Computed values

compound	space group	case	theory	remark	result	lab value
ZrSnPt2S8	C2/m, No. 12	-	DFT-PBE	-	density 5.295 g/cm³; mean distance to the nearest neighbour 2.446 Å; lattice constant a 12.14 Å; lattice constant b 7.248 Å; lattice constant c 7.430 Å; β of the conventional cell 124.7 °	-
zinc-blende GaAs	F-43m, No. 216	ε = -4.5% along [111], all other strain components zero	PBE+D3(BJ)	without LO-TO splitting	highest zone-center phonon 287 cm-1	unstrained GaAs (F-43m): highest zone-centre phonon 269.1 cm⁻¹ (polycrystal, 295 K, micro-Raman)
Ni3Au3Sn2	Amm2	-	PET-OMat-S (machine-learned potential)	doubtful: it relaxed to a cell whose proportions differ from the given one's by over 8%	volume 17.0 Å³/atom	-
ScAlN2	Pna21, No. 33	-2.25% biaxial (100) strain at constant perpendicular cell length	DFT (LDA)	-	electron effective mass 1.05 m_e	-
orthorhombic perovskite MgGeO3	-	(001) plane strained biaxially by +1%	LAK	-	hole mass (harmonic mean over directions) 1.828 m_e	-
VReS4	P-3m1	+1% biaxial strain in the (0001) plane	PBE+D3(BJ)	-	lattice constant a 3.165 Å; lattice constant c 23.00 Å; density 6.081 g/cm³; mean distance to the nearest neighbour 2.367 Å; shortest distance from Re to its first shell of neighbours 2.387 Å; longest distance from Re to its first shell of neighbours 2.407 Å	-
BaAg2O2	I41/amd	-	DFT-PBEsol	-	hole mass (harmonic mean over directions) 0.561 m_e	-
Ru3PtVSi5	P4mm, No. 99	-	DFT-PBE	-	density 8.764 g/cm³; mean distance to the nearest neighbour 2.521 Å; lattice constant a 2.972 Å; lattice constant c 14.79 Å; mean distance from the V site to its 14 nearest neighbours 2.718 Å	-
Ba2HfMnO6	P4/mmm	-	r²SCAN+rVV10	not the ground state	calculated band gap 0.26 eV	-
TaNbMoP3	R3, No. 146	-	DFT-PBEsol	-	lattice constant a 5.650 Å; lattice constant c 9.795 Å; density 8.511 g/cm³; mean distance to the nearest neighbour 2.486 Å; shortest distance from Ta to its first shell of neighbours 2.491 Å; longest distance from Ta to its first shell of neighbours 2.501 Å	-
WSeTe	-	2D sheet	DFT-PBE	without LO-TO splitting	highest zone-center phonon 273 cm-1	-
GeSi5N8	R-3m, No. 166	under 12 GPa pressure	DFT-PBEsol	-	calculated smallest direct gap 2.512 eV	-
B4N3Sb	Pmm2, No. 25	-	DFT (LDA)	doubtful: it includes the strain energy of another functional's geometry	formation energy 0.02 eV/atom	-
Cs2K3NaO2Te	P-4m2, No. 115	-	MACE-MPA-0 (machine-learned potential)	-	formation energy -1.06 eV/atom	-
BN	F-43m	at 3 GPa	DFT-PBE	-	volume 5.9 Å³/atom	BN (F-43m) at ambient pressure: volume 5.91 Å³/atom (diffraction)
C	Fd-3m	+3% biaxial strain in the (110) plane, other dimensions held	DFT-PBE	-	lowest optical phonon at the zone centre (negative if imaginary) 1183 cm⁻¹	-
hexagonal LaCl3	P63/m, No. 176	(0001) plane strained biaxially by -2.4%	DFT-PBE	-	lattice constant a 7.410 Å; lattice constant c 4.467 Å; density 3.834 g/cm³; mean distance to the nearest neighbour 2.924 Å; shortest distance from Cl to its first shell of neighbours 2.924 Å; longest distance from Cl to its first shell of neighbours 3.435 Å	unstrained LaCl3 (hexagonal, P63/m): a = 7.48, c = 4.36 Å, density 3.79 g/cm³
AuCuSn2	P-6m2, No. 187	+1.6% biaxial (0001) strain at constant perpendicular cell length	DFT-PBE	-	calculated band gap 0.00 eV	-
anatase TiO2	-	-	rigid-ion Morse (force field)	-	bulk modulus 189 GPa	bulk modulus 183 GPa (anatase)
PbZnSSe	P3m1, No. 156	-	DFT-PBEsol	-	hole mass (harmonic mean over directions) 0.625 m_e	-
Sn2N	I41/amd, No. 141	-	MACE-MPA-0 (machine-learned potential)	doubtful: it relaxed to a cell whose proportions differ from the given one's by over 8%	volume 19.3 Å³/atom	-
Al4P2AsSb	Pmm2	+2% uniaxial strain along [010], other dimensions held	GFN1-xTB (tight binding)	without LO-TO splitting	highest zone-center phonon 387 cm-1	-
H4MnO2Cl2	C2/m, No. 12	-	HSEsol	-	largest spin moment on one atom 4.582 μB	-
Li2CdZnP2	R3m, No. 160	-	DFT-PBEsol	doubtful	mean electronic relative permittivity 10.59; long-wavelength refractive index (mean over directions) 3.255	-